Calculated properties

LaLi2InO4 [P-3m1, no. 164] / rev-vdW-DF2 / calculated energy band gap: 1.61 eV
InGa2AlP4 [Pmm2] / PBEsol / volume per atom: 21.4 Å³/atom
Zn2Cd3SeS4 [Cm, no. 8] / PET-MAD-S 1.6 (machine-learned potential) / bulk modulus B0: 62 GPa
BaBiBO4 [C2/m, no. 12] / LDA (remark: doubtful) / hole conductivity effective mass (directional harmonic mean): 2.738 m0
ordered Sn0.2Si0.8 [I-4m2, no. 119], in the unit cell of GeSi4 / HSE06 (remark: without LO-TO splitting) / highest-frequency Γ mode without LO–TO splitting: 543 cm-1
Ca2Si3O8 [C2/m, no. 12] / PBEsol / Debye temperature ΘD from the average sound velocity: 696.0 K
Si2CN4 [Aea2, no. 41], under uniaxial strain of -1.2% in the [100] direction / r2SCAN (remark: without LO-TO splitting) / highest-frequency Γ mode without LO–TO splitting: 2335 cm-1
Y3Sc2GaN6 [P3m1] / HSE06 / calculated energy band gap: 1.23 eV
Na2AgAuS2 [P-6m2, no. 187] / MACE-MPA-0 (machine-learned potential) (remark: without LO-TO splitting) / highest-frequency Γ mode without LO–TO splitting: 202 cm-1
CaLa2Cu [P4/mmm, no. 123] / PBEsol / lowest Γ-point phonon frequency excluding acoustic modes (imaginary reported as negative): 60.93 cm-1
Li4SrAs2 [R-3m, no. 166], in the unit cell of Li4SrP2 / HSE06 / calculated energy band gap: 1.37 eV
4Hb-TaS2, biaxially strained by +1% in the (0001) plane / r2SCAN+D3(BJ)-ATM / density of electronic states g(E) within roughly 0.4 eV on either side of the Fermi level: 0.531 states/eV per atom / E_strained − E_unstrained: 3.014 meV/atom / average in-plane stress (σxx + σyy)/2 (tensile > 0): 2.419 GPa
Sr2ZnMoO6 [I4/m] / r2SCAN+D3(BJ) / formation energy per atom: -2.63 eV per atom
La2PdSi [Amm2, no. 38] / r2SCAN / density of electronic states g(E) within roughly 0.2 eV on either side of the Fermi level: 0.562 states/eV per atom / ⟨vF⟩: 2.392 10⁵ m/s / orientationally averaged unscreened plasma frequency: 1.668 eV / direction-averaged ρλ: 45.68 10⁻¹⁶ Ω m²
CsRbH2S2 [Pm, no. 6], biaxially strained by +0.75% in the (100) plane / r2SCAN / lowest Γ-point phonon frequency excluding acoustic modes (imaginary reported as negative): 29.25 cm-1
MnNiIrSn [Pmmm, no. 47] / MACE-MPA-0 (machine-learned potential) / volume per atom: 14.9 Å³/atom
SrSiN2 [Cmce] / HSE06 / volume per atom: 13.7 Å³/atom [experiment: SrSiN2 (P21/c): volume = 13.81 Å³/atom (diffraction)]
LaYTa2O8 [P2, no. 3], biaxially strained by -1.2% in the (001) plane / PBEsol / volume per atom: 12.6 Å³/atom
BeCu2Cl4 [I-42m, no. 121], P = 16 GPa / BEEF-vdW / volume per atom: 15.8 Å³/atom
MgZr2Rh [P4mm, no. 99], +1.5% [110] uniaxial strain, lateral dimensions fixed / PBEsol / lowest Γ-point phonon frequency excluding acoustic modes (imaginary reported as negative): 123.5 cm-1
RaSrMgMoO6 [F-43m, no. 216] / PET-MAD-S 1.6 (machine-learned potential) / Voigt–Reuss–Hill shear modulus: 79.39 GPa / VRH Young's modulus: 196.5 GPa / elastic stiffness c11: 213.0 GPa / elastic stiffness c12: 80.50 GPa / elastic stiffness c44: 89.59 GPa / ν (Hill average): 0.237
MoSbF6 [R-3, no. 148] / r2SCAN+rVV10 / volume per atom: 14.8 Å³/atom
TiV2SiC4 [P3m1, no. 156] / vdW-DF-C09 / calculated energy band gap: 0.00 eV
Mg4GaSn [P4/mmm, no. 123] / vdW-DF2 / volume per atom: 26.1 Å³/atom
γ-TiAl [P4/mmm], +2.4% shear strain between [001] and [110] / r2SCAN / lowest Γ-point phonon frequency excluding acoustic modes (imaginary reported as negative): 273.9 cm-1
Cd6Se5S [P31m, no. 157] / Stillinger-Weber (force field) / volume per atom: 27.2 Å³/atom
Ra3SrS4 [Cmmm, no. 65] / PBEsol / lowest Γ-point phonon frequency excluding acoustic modes (imaginary reported as negative): 47.94 cm-1 / average high-frequency dielectric constant: 4.893 / isotropically averaged refractive index n(λ → ∞): 2.212
AlZrTa [Cmme, no. 67] / r2SCAN / volume per atom: 19.0 Å³/atom
moganite (SiO2), biaxially strained by -1.5% in the (100) plane / HSE12s / calculated smallest valence-to-conduction band gap at the same k-point: 8.394 eV / E_strained − E_unstrained: 0.928 meV/atom / average in-plane stress (σxx + σyy)/2 (tensile > 0): -0.706 GPa [experiment: unstrained SiO2 (P42/mnm): optical gap = 8.75 eV (single crystal, 290 K, optical absorption threshold)]
B2BrI5 [Pm], at 2 GPa / optB88-vdW (remark: without LO-TO splitting) / highest-frequency Γ mode without LO–TO splitting: 724 cm-1
RuPdP [P4/nmm, no. 129] / PBEsol / lowest Γ-point phonon frequency excluding acoustic modes (imaginary reported as negative): 27.89 cm-1
Ti2Ru3Al [P4/mmm] / HSE06 (remark: without LO-TO splitting) / highest-frequency Γ mode without LO–TO splitting: 383 cm-1